Q: What does DFT-r2SCAN give for Ge substituting for As (site 1 of 2) in In2Al2AsSb3 (Pm) (1 in 4)?
A: The unit-cell parameter a is 8.829 angstrom, the b is 4.406 angstrom, the unit-cell edge length c is 12.52 angstrom, the ⟨d_NN⟩ (dopant site, 4-fold coordination) is 2.552 angstrom and the change in average atomic volume is 0.106 %.

Q: What does DFT-PBEsol give for Co1 Ni1 Si4 (C2/m, #12)?
A: The unit-cell parameter a is 12.50 angstrom, the b is 3.768 angstrom, the unit-cell edge length c is 6.540 angstrom, the ρ_calc is 5.035 g/cm³, the average nearest-neighbour interatomic distance is 2.293 angstrom and the ∠(a, c) of the conventional cell is 100.0 °.

Task: estimate the r²SCAN+rVV10 result for C (Fmmm, #69).
Answer: unit-cell parameter a 2.455 angstrom, b 4.252 angstrom, unit-cell edge length c 6.748 angstrom, ρ_calc 2.265 g/cm³, average nearest-neighbour interatomic distance 1.417 angstrom and average layer spacing d_avg 3.374 angstrom
Experiment gives it a = 2.456, b = 4.254, c = 6.696 Å (diffraction, on the paper's own axes). Experiment gives C (phase not stated) a density of 3.5 g/cm³ (293 K, higher of two allotrope values).

Task: estimate the PBE+D3(BJ) result for Mo substituting for Nb in SbNbS4 (P3m1) (1 in 4).
Answer: unit-cell parameter a 3.513 angstrom, unit-cell edge length c 11.65 angstrom, ⟨d_NN⟩ (dopant site, 6-fold coordination) 2.491 angstrom and change in average atomic volume 0.003 %

Task: estimate the rev-vdW-DF2 result for the point defect Hg_Al in Al1 B3 N4 (Pm, #6) (1 in every 4 substituted).
Answer: unit-cell parameter a 4.521 angstrom, b 2.603 angstrom, unit-cell edge length c 5.505 angstrom, ⟨d_NN⟩ (dopant site, 4-fold coordination) 2.194 angstrom and change in average atomic volume 5.268 %

Q: What does DFT-PBEsol give for the point defect Au_Zn (site 1 of 2) in 4H-ZnS (6.25% Au doping)?
A: The unit-cell parameter a is 3.785 angstrom, the unit-cell edge length c is 12.49 angstrom, the ⟨d_NN⟩ (dopant site, 4-fold coordination) is 2.421 angstrom and the change in average atomic volume is 0.679 %.

Task: estimate the DFT-PBEsol result for the point defect Sb_Ge in ordered Ge0.5Si0.5O2 (P-421m, #113) (1 in every 4 substituted).
Answer: unit-cell parameter a 4.376 angstrom, unit-cell edge length c 5.714 angstrom, ⟨d_NN⟩ (dopant site, 6-fold coordination) 2.047 angstrom and change in average atomic volume 5.826 %

Q: What does DFT-PBEsol give for the point defect F_O (site 3 of 4) in a sheet of Cu1 Ga1 O2 (25% F doping)?
A: The unit-cell parameter a is 3.070 angstrom, the z_max − z_min of the atomic positions is 9.709 angstrom, the ⟨d_NN⟩ at the dopant site is 1.814 angstrom and the ΔA_atom/A_atom is 0.560 %.

Q: What does DFT-PBEsol give for Cd1 Mg2 O3 (Immm, #71)?
A: The unit-cell parameter a is 3.088 angstrom, the b is 4.445 angstrom, the unit-cell edge length c is 9.386 angstrom, the ρ_calc is 5.387 g/cm³, the average nearest-neighbour interatomic distance is 2.117 angstrom and the min. internuclear distance is 2.068 angstrom.

Task: estimate the DFT-r2SCAN result for TaNb2Al9 (Immm).
Answer: unit-cell parameter a 3.832 angstrom, b 8.546 angstrom and unit-cell edge length c 11.49 angstrom

Q: What does DFT-r2SCAN give for WMoO6 (P4mm)?
A: The unit-cell parameter a is 5.296 angstrom and the unit-cell edge length c is 4.013 angstrom.

Task: estimate the DFT-PBEsol result for the point defect Al_Si (site 1 of 2) in Si4 Ta1 Ti3 (Pmmm, #47) (1 in every 16 substituted).
Answer: unit-cell parameter a 3.587 angstrom, b 4.265 angstrom, unit-cell edge length c 7.594 angstrom, ⟨d_NN⟩ (dopant site, 12-fold coordination) 2.750 angstrom and change in average atomic volume 0.327 %

Q: What does rev-vdW-DF2 give for FeNbSe4 (P-6m2)?
A: The unit-cell parameter a is 3.389 angstrom and the unit-cell edge length c is 12.23 angstrom.

Task: estimate the DFT (LDA) result for Ru3IrO8 (P2/m).
Answer: unit-cell parameter a 4.422 angstrom, b 3.094 angstrom, unit-cell edge length c 8.856 angstrom, ρ_calc 8.544 g/cm³, average nearest-neighbour interatomic distance 1.918 angstrom and ∠(a, c) of the conventional cell 90.03 °

Task: estimate the DFT-PBE result for the point defect Ta_V in C15 ZrV2 (1 in every 16 substituted).
Answer: unit-cell parameter a 7.393 angstrom, ⟨d_NN⟩ (dopant site, 6-fold coordination) 2.698 angstrom and change in average atomic volume 1.480 %

Task: estimate the DFT-PBEsol result for As1 B1 In1 P1 (P3m1, #156).
Answer: unit-cell parameter a 3.713 angstrom and unit-cell edge length c 6.393 angstrom

Q: What does DFT-PBE give for the point defect Zr_Hf in B1 HfN (3.7% Zr doping)?
A: The unit-cell parameter a is 4.550 angstrom, the ⟨d_NN⟩ (dopant site, 6-fold coordination) is 2.307 angstrom and the change in average atomic volume is 0.102 %.

Task: estimate the DFT-PBE result for the point defect Ag_Ru in La1 Ru2 Si2 (I4/mmm, #139) (1 in every 10 substituted).
Answer: unit-cell parameter a 4.222 angstrom, unit-cell edge length c 10.12 angstrom, ⟨d_NN⟩ (dopant site, 4-fold coordination) 2.545 angstrom and change in average atomic volume 0.534 %

Q: What does DFT-PBE give for the point defect Ag_Ge in tetragonal GeO2 (12.5% Ag doping)?
A: The unit-cell parameter a is 4.561 angstrom, the unit-cell edge length c is 2.927 angstrom, the ⟨d_NN⟩ (dopant site, 6-fold coordination) is 2.043 angstrom and the change in average atomic volume is 4.037 %.

Q: What does DFT-PBEsol give for Cu3 Ni3 Sn2 (Pmm2, #25)?
A: The unit-cell parameter a is 4.271 angstrom, the b is 5.339 angstrom and the unit-cell edge length c is 4.565 angstrom.

Task: estimate the DFT-PBE result for NaBiSeTe (R3m).
Answer: unit-cell parameter a 4.366 angstrom and unit-cell edge length c 22.21 angstrom

Task: estimate the DFT-r2SCAN result for ordered W0.5Mo0.5GeSi (Cmmm, #65).
Answer: unit-cell parameter a 4.624 angstrom, b 8.000 angstrom and unit-cell edge length c 4.614 angstrom

Task: estimate the DFT-PBEsol result for pyrite-type RuO2.
Answer: unit-cell parameter a 4.812 angstrom, ρ_calc 7.933 g/cm³, average nearest-neighbour interatomic distance 1.970 angstrom and min. internuclear distance 1.970 angstrom
Measurements on it find a = 4.859 Å (time-of-flight neutron powder diffraction). Measurements on RuO2 (P42/mnm) find a density of 7.05 g/cm³.

Task: estimate the PBE+D3(BJ) result for the point defect Sb_S (site 5 of 6) in ordered W0.5Mo0.5S1.5Se0.5 (Cm, #8) (8.33% Sb doping).
Answer: unit-cell parameter a 25.57 angstrom, b 3.191 angstrom, unit-cell edge length c 5.534 angstrom, ⟨d_NN⟩ (dopant site, 3-fold coordination) 2.760 angstrom and change in average atomic volume 2.453 %

Task: estimate the DFT (LDA) result for the point defect Li_Cu in θ-CuGa2 (1 in every 8 substituted).
Answer: unit-cell parameter a 2.772 angstrom, unit-cell edge length c 5.748 angstrom, ⟨d_NN⟩ (dopant site, 12-fold coordination) 2.621 angstrom and change in average atomic volume 0.241 %

Q: What does DFT-PBEsol give for ordered In0.625Ga0.25Al0.125P (Pm, #6)?
A: The unit-cell parameter a is 8.090 angstrom, the b is 4.040 angstrom, the unit-cell edge length c is 11.44 angstrom, the ρ_calc is 4.390 g/cm³, the average nearest-neighbour interatomic distance is 2.426 angstrom and the ∠(a, c) of the conventional cell is 90.11 °.

Q: What does DFT-r2SCAN give for the point defect S_N (site 2 of 3) in C1 N5 Zr6 (P-3m1, #164) (5% S doping)?
A: The unit-cell parameter a is 3.282 angstrom, the unit-cell edge length c is 16.05 angstrom, the ⟨d_NN⟩ (dopant site, 6-fold coordination) is 2.486 angstrom and the change in average atomic volume is 1.898 %.

Task: estimate the DFT-PBEsol result for a (001) film of Mg2Ag (about 10 Å thick).
Answer: unit-cell parameter a 3.322 angstrom, average nearest-neighbour interatomic distance 2.812 angstrom and z_max − z_min of the atomic positions 8.331 angstrom

Q: What does DFT-PBEsol give for cuprite (Cu2O)?
A: The unit-cell parameter a is 4.231 angstrom.
When Cu2O (Pn-3m) is measured, a = 4.27 Å.

Task: estimate the DFT-PBE result for ordered In0.5Ga0.5P0.75As0.25 (R3m, #160).
Answer: unit-cell parameter a 4.091 angstrom, unit-cell edge length c 40.34 angstrom, ρ_calc 4.574 g/cm³, average nearest-neighbour interatomic distance 2.470 angstrom and min. internuclear distance 2.381 angstrom

Q: What does DFT-r2SCAN give for ordered In0.8Ga0.2P (R3m, #160)?
A: The unit-cell parameter a is 4.113 angstrom, the unit-cell edge length c is 50.49 angstrom, the ρ_calc is 4.605 g/cm³, the average nearest-neighbour interatomic distance is 2.495 angstrom and the min. internuclear distance is 2.360 angstrom.

Q: What does DFT-PBEsol give for Ba2BiSb2 (Immm)?
A: The unit-cell parameter a is 4.778 angstrom, the b is 7.501 angstrom, the unit-cell edge length c is 9.987 angstrom, the ρ_calc is 6.747 g/cm³, the average nearest-neighbour interatomic distance is 3.310 angstrom and the min. internuclear distance is 3.065 angstrom.
In the lab, it shows a = 4.803, b = 7.688, c = 9.9 Å (293 K, diffraction, on the paper's own axes).